Task: estimate the SevenNet-0 (machine-learned potential) result for OsRu8As6 (R-3).
Answer: bulk modulus 180 GPa

Task: estimate the PET-OMat-S (machine-learned potential) result for Cd₉CeY₂ (Immm).
Answer: bulk modulus 52 GPa

Task: estimate the PET-OMAD-S (machine-learned potential) result for AlNZr₆ (R-3).
Answer: bulk modulus 107 GPa

Q: What does BEEF-vdW give for chalcopyrite AgAlTe₂?
A: The bulk modulus is 39 GPa.

Q: What does PET-OMat-S (machine-learned potential) give for MgNiY₂ (P4/mmm)?
A: The bulk modulus is 50 GPa.

Q: What does PBEsol give for Nb2MoCo (Fm-3m)?
A: The bulk modulus is 217 GPa.

Task: estimate the SevenNet-l3i5 (machine-learned potential) result for Cu₃NaS₂Te₂Zr (Cmm2).
Answer: bulk modulus 39 GPa

Task: estimate the PBEsol result for MoCo3Si5 (P3m1).
Answer: bulk modulus 201 GPa

Task: estimate the PET-OMAD-S+D3(BJ) (machine-learned potential) result for ordered ScSbS₁.₅Te₁.₅ (Pm).
Answer: bulk modulus 37 GPa

Q: What does SevenNet-0 (machine-learned potential) give for ordered CdSnAs₁.₅P₀.₅ (Fmm2)?
A: The bulk modulus is 47 GPa.

Q: What does PET-OMat-S+D3(BJ) (machine-learned potential) give for Mg₄O₁₆TeW₃ (C2)?
A: The bulk modulus is 139 GPa.

Q: What does PBEsol give for ordered GaP₀.₇₅As₀.₁₂₅Sb₀.₁₂₅ (Amm2)?
A: The bulk modulus is 77 GPa.

Task: estimate the PET-OMat-S (machine-learned potential) result for ordered Cs₁.₅Rb₀.₅K₀.₅Na₀.₅As (P3m1).
Answer: bulk modulus 10 GPa

Q: What does r2SCAN give for Ir₈RhTi₃ (P2/m)?
A: The bulk modulus is 312 GPa.

Task: estimate the PBEsol result for HfIn₂ (Cmmm).
Answer: bulk modulus 96 GPa

Q: What does HSE06 give for Ag₂CuFr₃Sb₂ (C2/m)?
A: The bulk modulus is 15 GPa.

Task: estimate the PET-MAD-S 1.6+D3(BJ) (machine-learned potential) result for P₂PdS₆ (C2).
Answer: bulk modulus 32 GPa

Q: What does PBEsol give for Hg₂S₃Zn (Cmc2₁)?
A: The bulk modulus is 66 GPa.

Task: estimate the PBEsol result for CsKAl2Te4 (C2).
Answer: bulk modulus 12 GPa

Q: What does PBEsol give for Au₅Ni (C2/m)?
A: The bulk modulus is 180 GPa.

Task: estimate the PBEsol result for Li2Al2SeTe3 (C2).
Answer: bulk modulus 32 GPa

Q: What does PBEsol give for AsBr₆KLi₂ (R-3)?
A: The bulk modulus is 14 GPa.

Q: What does PET-OMat-S (machine-learned potential) give for TaW6 (R-3)?
A: The bulk modulus is 279 GPa.

Task: estimate the SevenNet-l3i5 (machine-learned potential) result for Pt12Co2Ni (I4/m).
Answer: bulk modulus 257 GPa

Task: estimate the r2SCAN result for Au₃La₄Ru (Pmm2).
Answer: bulk modulus 69 GPa

Q: What does PBEsol give for Ag2CuPS4 (I-4)?
A: The bulk modulus is 76 GPa.

Experiment gives CuGaTe2 (I-42d) a bulk modulus of 51.5 GPa (from speeds of sound).
Task: estimate the PET-OMat-S (machine-learned potential) result for CuGaTe₂ (P3m1).
Answer: bulk modulus 45 GPa

Task: estimate the r2SCAN result for CoNi₃ (R-3m).
Answer: bulk modulus 220 GPa

Task: estimate the PBEsol result for Al₅NiY (P4/mmm).
Answer: bulk modulus 97 GPa

Q: What does PET-MAD-S 1.6 (machine-learned potential) give for Pd₄PtRh (C2/m)?
A: The bulk modulus is 195 GPa.

Task: estimate the PET-OMat-S (machine-learned potential) result for FeIrTa₅V (Pmm2).
Answer: bulk modulus 218 GPa

Q: What does PET-OMAD-S (machine-learned potential) give for ordered Zr₂Se₀.₂₅S₀.₇₅ (Imm2)?
A: The bulk modulus is 109 GPa.